First-principles data

Formula; Space group; Case; Functional; Remark; Formation energy [eV per atom]; observed
A15 Nb3Ge; -; -; PBEsol; -; -0.34; -
Pd2GeSi; Pmn21; -; PW91; -; -0.45; -
Mn6AgZnCN; P4mm; superlattice with 1/1 periodicity; PBEsol; -; -0.09; -
Cd2SSe; P3m1; -; PET-MAD-S 1.6 (machine-learned potential); -; -0.79; -
Cu2ZnSnS4; I-4; -; PET-MAD-S 1.6 (machine-learned potential); -; -0.60; formation enthalpy = -468 kJ/mol (at 298 K, by reaction calorimetry from simple sulphides)
ZnSnO2; P4/nmm; superlattice with 4/4 periodicity; LDA; -; -1.44; -
ordered WSi0.5Ge0.5; Pmm2; -; PW91; -; 0.12; -
ordered ZnS0.5Se0.25Te0.25; Pm; -; SCAN; doubtful: it includes the strain energy of another functional's geometry; -0.76; -
HfZrSn2O8; P-1; 1 + 1 superlattice; SevenNet-0 (machine-learned potential); -; -2.55; -
SbNbC2; -; two-dimensional crystal; PBE+D3(BJ); -; 0.73; -
Ga4PAsBiSb; Cm; superlattice with 1/1 periodicity; rSCAN; doubtful: it includes the strain energy of another functional's geometry; -0.24; -
In4N2SbAs; Pmm2; 2 + 2 superlattice; MACE-MPA-0 (machine-learned potential); -; 0.13; -
NiVPt; P4/nmm; superlattice with 1/1 periodicity; PBEsol; -; 0.17; -
Pb2HfZrO6; P4mm; 1 + 1 superlattice; PBEsol; -; -2.61; -
Zn2C2Co3Ni3; R-3m; 1 + 1 superlattice; PBE; -; -0.07; -
MoWGe2Si2; Cmmm; 1 + 1 superlattice; PBE; -; -0.20; -